Within MVS, ordered In0.6Al0.4As in Imm2 is found to have a computed energy band gap of 2.0 eV.
BiAuOTe in Cmme was studied in r2SCAN, where its ΔEf equals -0.6 eV/atom.
Within Stillinger-Weber (force field), ZnCd3S3Te in P3m1 (+3% biaxial strain in the (0001) plane) is found to have a min. optical phonon freq. at Γ (imag. as negative) of 48.02 cm⁻¹.
Within TM, Mg3Ta2NbN6 in C2/m (remark: doubtful: it includes the strain energy of another functional's geometry) is found to have an energy of mixing ΔE_mix (reference states: MgTaN2 and MgNbN2, both in space group R-3m) of -4.443 meV per atom.
Zr2S in P63/mmc was studied in PBEsol, where its ρλ figure of merit for c-axis transport equals 21.15 10⁻¹⁶ Ω m².
NbZr2HfN4 in P3m1 was studied in PBEsol, where its average volume per atom equals 11 A^3/atom.
Within SOGGA, MoTiGe2Si2 in Amm2 is found to have a density of states within about 0.2 eV of the Fermi energy of 0.413 states/eV per atom.
Within rVV10, HfSnPtS6 in P3m1 is found to have a compression modulus of 43 GPa.
Within BEEF-vdW, Al2Hf3B4 in R32 (-0.8% uniaxial strain along [1-100]) is found to have an average volume per atom of 12 A^3/atom.
Within r²SCAN+rVV10, Ru2O2IBr3 in P1 is found to have an average volume per atom of 22 A^3/atom.
Within sX-LDA, Zr3Nb in Pmm2 is found to have a computed energy band gap of 0.0 eV.
Within WC, Li2O in Fm-3m (-1.5% biaxial strain in the (110) plane) is found to have an average volume per atom of 8 A^3/atom. Experimentally, unstrained Li2O (Fm-3m) has a volume of 8.26 Å³/atom (diffraction).
rocksalt ZnO was studied in LDA, where its frequency of the highest optical mode at Γ in the computed cell equals 505.8 cm⁻¹.
wurtzite CdO in P63mc (+1% uniaxial strain along [1-100]) was studied in PBEsol (remark: without LO-TO splitting), where its top zone-centre optical mode equals 429 cm⁻¹. Measurements on unstrained CdO (rocksalt, Fm-3m) find a highest zone-centre phonon of 262 cm⁻¹ (infrared measurements).
Within MACE-MPA-0 (machine-learned potential), TlLi2AsTe4 in I-42m (remark: without LO-TO splitting) is found to have a top zone-centre optical mode of 296 cm⁻¹.
Within PET-OMAD-S (machine-learned potential), WC-type MoP (+2.4% shear strain between [11-20] and [0001]) (remark: without LO-TO splitting) is found to have a top zone-centre optical mode of 421 cm⁻¹. Experiment gives unstrained MoP (P-6m2) a highest zone-centre phonon of 409 cm⁻¹ (single crystal, Raman at room temperature).